ordered PbS0.5Se0.5(11-20) slab in R-3m, 8.5 Å thick film by hybrid DFT (HSE06) → theoretical bandgap 1.8 eV [expt.: bulk PbS0.5Se0.5 (alloy, Fm-3m): band gap = 0.33 eV (300 K)]